Computed values

LiRuBi2O6 (R3), neutral Bi vacancy (site 1 of 2), 30-atom cell, from the pure elements
functional: PET-OMat-S+D3(BJ) (machine-learned potential)
remark: not the ground state
ΔEf: 4.31 eV

Mg3In2SnO8 (Cm, no. 8), neutral oxygen-site vacancy (site 6 of 8), 28-atom cell, from the pure elements
functional: SevenNet-l3i5 (machine-learned potential)
ΔEf: 3.73 eV

AlGa3TeS2Se (Cm, no. 8)
functional: DFT-LDA
hole effective mass mh* harmonically averaged over directions: 0.307 m₀

CrAl12 (001) (Im-3, no. 204), 7.5 Å film
functional: r²SCAN
remark: doubtful
degree of spin polarisation around EF: 15.56 %

Pt2Si (diplatinum silicide) (I4/mmm, no. 139)
functional: HSEsol
density of electronic states g(E) within roughly 0.4 eV on either side of the Fermi level: 0.201 states/eV per atom

ThNAt (P4/nmm, no. 129), neutral nitrogen-site vacancy, 24-atom cell, from the pure elements
functional: rVV10
ΔEf: 4.74 eV

In2AlN3 (11-20) (P-3m1, no. 164), 4.7 Å film
functional: r2SCAN+D4
surface energy γ: 2.30 J m-2

Ca3Ni4Cu4 (I-42m, no. 121), silver on the copper site, 1 in 12
functional: GGA-PBEsol
substitutional energy: 0.04 eV

ErIr2Si2 (I4/mmm)
functional: r2SCAN+SOC
density of electronic states g(E) within roughly 0.4 eV on either side of the Fermi level: 0.660 states/eV per atom
max. atomic spin moment ms: 2.692 Bohr magnetons
largest magnitude of the atomic orbital moment μL: 1.020 Bohr magnetons
experimental value: ordered moment 8.76 μB (for Er, neutron diffraction and Mössbauer study)

Cs2BaI4 (C2/m, no. 12)
functional: GGA-PBEsol
formation enthalpy: -1.83 eV per atom

ScHfRuCo (F-43m, no. 216)
functional: GGA-PBEsol
density of electronic states g(E) within roughly 0.4 eV on either side of the Fermi level: 0.475 states/eV per atom

TiAgCuAl9 (P4mm, no. 99), neutral silver antisite on the aluminum site (next to 8 Al and 4 Ti), 24-atom cell
functional: r2SCAN+SOC
density of electronic states g(E) within roughly 0.4 eV on either side of the Fermi level: 0.417 states/eV per atom